Task: estimate the r²SCAN+rVV10 result for InSn2Te2Br (P2_1/m).
Answer: volume 32.1 Å³ per atom

Task: estimate the DFT (r2SCAN) result for K2TlIn9Ga6O24 (C2/m).
Answer: volume 12.4 Å³ per atom

Task: estimate the r²SCANh result for orthorhombic lanthanum indate.
Answer: volume 14.0 Å³ per atom
As measured, LaInO3 (Pnma) has a volume of 13.97 Å³/atom (295 K, diffraction).

Task: estimate the r²SCAN+rVV10 result for Na3TlCl4 (Pm-3m).
Answer: volume 25.6 Å³ per atom

Q: What does DFT (r2SCAN) give for Ti5Mo3 (Pmm2)?
A: The volume is 16.4 Å³ per atom.

Q: What does DFT (r2SCAN) give for CuZr2N3 (R-3m)?
A: The volume is 13.2 Å³ per atom.

Task: estimate the r²SCAN+U+rVV10 result for CaMnSbO7 (P-3).
Answer: volume 14.5 Å³ per atom

Q: What does DFT (r2SCAN) give for CaBi2O4 (C2/c)?
A: The volume is 17.7 Å³ per atom.

Task: estimate the hybrid DFT (HSE06) result for orthorhombic barium disilicate.
Answer: volume 15.3 Å³ per atom
In experiments on BaSi2O5 (Pnma), the volume is 15.05 Å³/atom (diffraction).

Task: estimate the DFT (r2SCAN) result for Lu16O23 (P1).
Answer: volume 14.3 Å³ per atom

Q: What does r²SCAN+rVV10 give for SiAs2Te4 (R-3m)?
A: The volume is 26.9 Å³ per atom.

Task: estimate the r²SCAN+rVV10 result for Hf15Ti4C16As4 (R-3m).
Answer: volume 13.4 Å³ per atom

Task: estimate the DFT (r2SCAN) result for BaLa3Al4O12 (Im-3m).
Answer: volume 11.1 Å³ per atom

Task: estimate the DFT (r2SCAN) result for KNbO2 (P6_3/mmc).
Answer: volume 12.8 Å³ per atom

Task: estimate the DFT (r2SCAN) result for beta-manganese sulfide.
Answer: volume 21.3 Å³ per atom
When it is measured, the volume is 21.95 Å³/atom (diffraction).

Q: What does r²SCAN+rVV10 give for Rb2Sr2Nb3O10 (I4/mmm)?
A: The volume is 14.4 Å³ per atom.

Task: estimate the PBE0 result for α-yttrium disilicate.
Answer: volume 11.9 Å³ per atom
In experiments on it, the volume is 11.89 Å³/atom (diffraction).

Q: What does r²SCAN+rVV10 give for LiIn5Se8 (P4_332)?
A: The volume is 25.6 Å³ per atom.

Q: What does hybrid DFT (HSE06) give for LiInSn2N4 (I-42m)?
A: The volume is 14.2 Å³ per atom.

Q: What does DFT (r2SCAN) give for ThGe3 (Cmcm)?
A: The volume is 22.4 Å³ per atom.

Q: What does hybrid DFT (HSE06) give for SrMn3InAl7Te16 (P1)?
A: The volume is 33.7 Å³ per atom.

Q: What does DFT-PBEsol give for Lu2O2Te (Amm2)?
A: The volume is 18.8 Å³ per atom.

Q: What does DFT (r2SCAN) give for Na4Ga3Ge3O12(OH) (R3c)?
A: The volume is 15.0 Å³ per atom.

Task: estimate the DFT-PBEsol result for Cu4S3 (P63/m).
Answer: volume 18.6 Å³ per atom